Computed values

formula  symmetry  system  method  remark  result  experiment
Cu3PS4  #121  -  HSE06  -  calculated largest spacing between adjacent energy levels near the Fermi level 2.236 eV; calculated E_LUMO − E_HOMO 2.236 eV  -
Ba2LaTaO6  #148  substitutional yttrium on the tantalum site (Y_{Ta}), substitution level 1/4  HSE06  -  calculated largest spacing between adjacent energy levels near the Fermi level 3.893 eV; net spin magnetic moment per cell 2 μ_B; max. atomic spin moment m_s 0.285 μ_B  -
RuPb3O6  #36  neutral oxygen vacancy (V_{O}) (site 1 of 4), supercell of 40 atoms  HSE06  -  calculated largest spacing between adjacent energy levels near the Fermi level 1.734 eV; calculated E_LUMO − E_HOMO 1.734 eV; net spin magnetic moment per cell 8 μ_B; max. atomic spin moment m_s 1.069 μ_B  -
beta-HgS  F-43m  Zr substituting for Hg, 25% Zr  PBEsol  -  calculated largest spacing between adjacent energy levels near the Fermi level 0.670 eV; calculated E_LUMO − E_HOMO 0.000 eV  HgS (F-43m): optical gap = 0.54 eV (film, absorption edge from transmission and reflection)
CuIrS2  P21/m  Ti substituting for Ir, 1 in 8  r2SCAN  -  calculated largest spacing between adjacent energy levels near the Fermi level 0.691 eV; calculated E_LUMO − E_HOMO 0.301 eV  -
BaCaC2O6  P21/m  B substituting for C (site 2 of 2), 1 in 8  r2SCAN  -  calculated largest spacing between adjacent energy levels near the Fermi level 5.178 eV; calculated E_LUMO − E_HOMO 0.309 eV  -
AcCuTeO6  #149  -  HSE06  -  calculated largest spacing between adjacent energy levels near the Fermi level 2.605 eV; calculated E_LUMO − E_HOMO 2.605 eV; max. atomic spin moment m_s 1.105 μ_B  -
SrNb2O6  #12  substitutional sulfur on the oxygen site (S_{O}) (site 1 of 3), substitution level 1/18  vdW-DF3-opt1  -  calculated largest spacing between adjacent energy levels near the Fermi level 2.603 eV; calculated E_LUMO − E_HOMO 2.603 eV  undoped SrNb2O6 (P21/c): band gap = 4.18 eV (powder, UV-vis diffuse reflectance absorption edge)
ordered Mg0.2Cd0.8S0.6Se0.4  #1  neutral cadmium vacancy (V_{Cd}) (site 3 of 4), supercell of 30 atoms  r2SCAN0  doubtful: the run may have ended in a false, metastable or unconverged electronic or spin state  calculated largest spacing between adjacent energy levels near the Fermi level 1.559 eV; calculated E_LUMO − E_HOMO 0.000 eV; max. atomic spin moment m_s 0.471 μ_B  -
CaTiGeO5  #15  substitutional tantalum on the titanium site (Ta_{Ti}), substitution level 1/4  PBEsol  -  calculated largest spacing between adjacent energy levels near the Fermi level 3.026 eV; calculated E_LUMO − E_HOMO 0.000 eV  -
Pd2Se3  -  neutral Se-on-Pd antisite in a sheet, 20-atom cell  HISS  -  calculated largest spacing between adjacent energy levels near the Fermi level 1.334 eV; calculated E_LUMO − E_HOMO 1.334 eV  -
Mg2ZnSb2  P3m1  Cd substituting for Zn, 1 in 9  HSEsol  doubtful: the step to a band edge, which was taken from another method's bands, may not hold here  calculated largest spacing between adjacent energy levels near the Fermi level 0.241 eV; calculated E_LUMO − E_HOMO 0.241 eV  -
CrAuF6  #148  neutral native fluorine interstitial (F_{i}), supercell of 32 atoms  HSE06  -  calculated largest spacing between adjacent energy levels near the Fermi level 0.507 eV; calculated E_LUMO − E_HOMO 0.496 eV; net spin magnetic moment per cell 7 μ_B; max. atomic spin moment m_s 2.468 μ_B  -
Al7P5As2  #160  neutral arsenic vacancy (V_{As}) (site 2 of 2), supercell of 56 atoms  HSE06  doubtful  calculated largest spacing between adjacent energy levels near the Fermi level 0.839 eV; net spin magnetic moment per cell 0.500 μ_B; max. atomic spin moment m_s 0.055 μ_B  -
In5GaAs2Sb4  #1  neutral arsenic on the antimony site (As_{Sb}) (site 4 of 4), supercell of 36 atoms  PBE0  doubtful  calculated largest spacing between adjacent energy levels near the Fermi level 0.726 eV; calculated E_LUMO − E_HOMO 0.726 eV  -
InGa5Se5S  Cm  neutral Ga vacancy (site 2 of 5), 36-atom cell  PBEsol+D3(BJ)  -  calculated largest spacing between adjacent energy levels near the Fermi level 0.743 eV; calculated E_LUMO − E_HOMO 0.000 eV  -